Simulation summary

URhB4 (Pbam, No. 55) | r2SCAN (remark: the magnetic order is undecided) | largest atomic moment 1.73 μB | magnetisation 0.00 T | size of the spin polarisation at Fermi level 0.0 % | lead of parallel spins over the best other order -3 meV per magnetic atom
YNiPtSnSi (P4/nmm) | r2SCAN | density 8.99 g/cm³ | cohesive energy 5.33 eV/atom | states at Fermi level 0.534 per eV per atom
La3CrAs5 (P63/mcm, No. 193) | r2SCAN | volume 23 Å³/atom
LiYSe2 (P3m1, No. 156) | r2SCAN | formation energy -1.9 eV/atom
TiCu2 (I4/mmm) | PBEsol | formation energy -0.1 eV/atom
Sn6SiO8 (P63mc) | r2SCAN | volume 18 Å³/atom; vs measured: volume 18.77 Å³/atom (diffraction)
Y6PtSb2 (P-62m, No. 189) | r2SCAN | volume 28 Å³/atom
FeO (Cmcm, No. 63) | r²SCAN+U | net magnetic moment 0.0 μB/atom
CuInS2 (Pna21, No. 33) | PBE | formation energy -0.5 eV/atom; vs measured: CuInS2 (I-42d): formation enthalpy -222 kJ/mol (give or take 0.034, from 902 to 1,110 K, by Knudsen-cell mass spectrometry)
LuBiSe3 (P21/m, No. 11) | r²SCAN+rVV10 | density 7.16 g/cm³ | energy above competing phases 20 meV/atom | cohesive energy 4.29 eV/atom
Rb2TlLuF6 (P21/c, No. 14) | HSE06 | net magnetic moment 0.0 μB/atom
CoNbCl6 (R3, No. 146) | r²SCAN+U+rVV10 | largest atomic moment 2.64 μB | magnetisation 0.12 T | lead of parallel spins over the best other order 2 meV per magnetic atom